Computed values

When ZrNiSi2 in Pmn21 is calculated with DFT-PBEsol, the volume is 14.1 Å³/atom. When fcc Rh is calculated with DFT-PBEsol, the density of states within about 0.4 eV of the Fermi level is 1.348 states/eV per atom, the shear modulus (Hill average) is 174.5 GPa, the Young's modulus (Hill average) is 437.8 GPa, the elastic constant C11 is 473.1 GPa, the elastic constant C12 is 209.0 GPa and the elastic constant C44 is 210.4 GPa. Experiment gives it a shear modulus of 154.2 GPa, a Young's modulus of 386.4 GPa (298 K), a C11 of 413 GPa (single crystal), a C12 of 194 GPa (fcc, 300 K) and a C44 of 184.1 GPa (single crystal, 300 K). When a neutral N vacancy (site 1 of 6) in InGa5N6 in Cm (36-atom cell, from the pure elements) is calculated with PBEsol+D3(BJ) (remark: doubtful: it includes the strain energy of another functional's geometry), the formation energy is 2.71 eV. When the V_Al^0 defect (site 2 of 3) in InAl5N6 in R3 (24-atom simulation cell) is calculated with DFT (LDA), the net spin moment of the cell is 3 μB and the largest spin moment on one atom is 0.819 μB. We ran HSE06@PBE on Ge substituting for Si in FeSi-type RuSi in P213 (1 in 16) and found that its calculated widest gap near the Fermi level is 0.714 eV and its calculated gap between filled and empty levels is 0.714 eV. As measured, undoped RuSi (P213) has a band gap of 0.26 eV (electrical transport). When SiGe5N8 in Pm is calculated with DFT-PBEsol, the volume is 12.0 Å³/atom. When MnCl2 in C2/m is calculated with rVV10, the lattice constant a is 6.382 Å, the lattice constant b is 3.694 Å and the lattice constant c is 6.156 Å. We ran DFT-PBE on the (11-20) facet of MnB2 in P6/mmm (d_slab = 4.5 Å) (remark: not the ground state) and found that its density of states within about 0.2 eV of the Fermi level is 0.472 states/eV per atom, its spin polarisation near the Fermi level is -17.78 % and its largest spin moment on one atom is 2.236 μB.